Crystal & Symmetry & Method & Volume [Å^3/atom] & experiment \\
\hline
MgPtO3 & Cmcm & r2SCAN meta-GGA & 10.1 & - \\
HfCu2Bi2O4Se2 & I4/mmm & r2SCAN meta-GGA & 15.3 & - \\
barium nitride & P-3m1 & r²SCAN+rVV10 & 28.9 & - \\
PdNiFe2 & P4/mmm & r2SCAN meta-GGA & 12.5 & - \\
Zr2NiBaN4 & Cmcm & r2SCAN meta-GGA & 13.6 & - \\
BaAuBi & P-6m2 & r²SCAN+rVV10 & 32.6 & BaAuBi (P63/mmc): volume = 31.84 Å³/atom (diffraction) \\
NbSe3 & P21/m & r²SCAN+rVV10 & 21.9 & - \\
Zn2Pt2NiCoTi2 & P-4m2 & r2SCAN meta-GGA & 13.7 & - \\
Sc4TeSe3 & Pmmm & r2SCAN meta-GGA & 21.7 & - \\
MnSc3 & Cmcm & r2SCAN meta-GGA & 22.2 & - \\
RhLaSbO & P4/nmm & r2SCAN meta-GGA & 20.2 & - \\
SnNi7As2 & I4/mmm & r2SCAN meta-GGA & 12.9 & - \\
C32H26N2O12 & P-1 & r²SCAN+rVV10 & 9.0 & - \\
CuUBaAs3 & Cmcm & r²SCAN+rVV10 & 24.9 & - \\
Au5Sb & C2/m & r2SCAN meta-GGA & 18.8 & - \\
GaEu2O3F & P4/nmm & r2SCAN meta-GGA & 13.6 & - \\